DFT results

Within PBEsol, ZnAs2 in P-3m1 is found to have a volume of 18 Å³/atom. Experimentally, ZnAs2 (P21/c) has a volume of 23.29 Å³/atom (diffraction). Within r2SCAN, tetragonal Hf2TiSiO8 in No. 119 (at 3 GPa) is found to have a volume of 11 Å³/atom. cubic Pt2CuAs in No. 225 was studied in PET-OMat-S (machine-learned potential), where its volume equals 15 Å³/atom. Within PBEsol, orthorhombic Sn (tin) in No. 63 is found to have a volume of 38 Å³/atom. In experiments on Sn (I41/amd), the volume is 27.05 Å³/atom (diffraction). Within r2SCAN, BaCuP in P63/mmc is found to have a volume of 23 Å³/atom. Within TM, tetragonal Sr4SbTe2Cl in No. 139 (+1.2% biaxial strain in the (100) plane) is found to have a volume of 36 Å³/atom. chalcopyrite magnesium silicon nitride was studied in WC, where its volume equals 11 Å³/atom. Within PET-OMAD-S (machine-learned potential), rhombohedral Ge5S4Se in No. 166 is found to have a volume of 20 Å³/atom. Within HSE06, tetragonal Cu2InGaSe4 in No. 82 is found to have a volume of 24 Å³/atom. Within r2SCAN, trigonal MoSiGe in No. 153 (-0.75% biaxial strain in the (0001) plane) is found to have a volume of 14 Å³/atom. tetragonal HfVN2 in No. 141 was studied in SevenNet-0 (machine-learned potential) (remark: not the ground state), where its volume equals 10 Å³/atom. orthorhombic CaPd2AsP3 in No. 44 (-1.2% biaxial strain in the (001) plane) was studied in BEEF-vdW, where its volume equals 20 Å³/atom. Within r2SCAN, rhombohedral Sr3In4O9 in No. 155 is found to have a volume of 15 Å³/atom. hexagonal Y2ScAl6 in No. 191 was studied in PET-OMAD-S (machine-learned potential), where its volume equals 20 Å³/atom. tetragonal MgAl2Se4 in No. 111 was studied in PET-OMAD-S (machine-learned potential), where its volume equals 25 Å³/atom. trigonal SrRuTeO6 in No. 149 was studied in HSE06, where its volume equals 14 Å³/atom.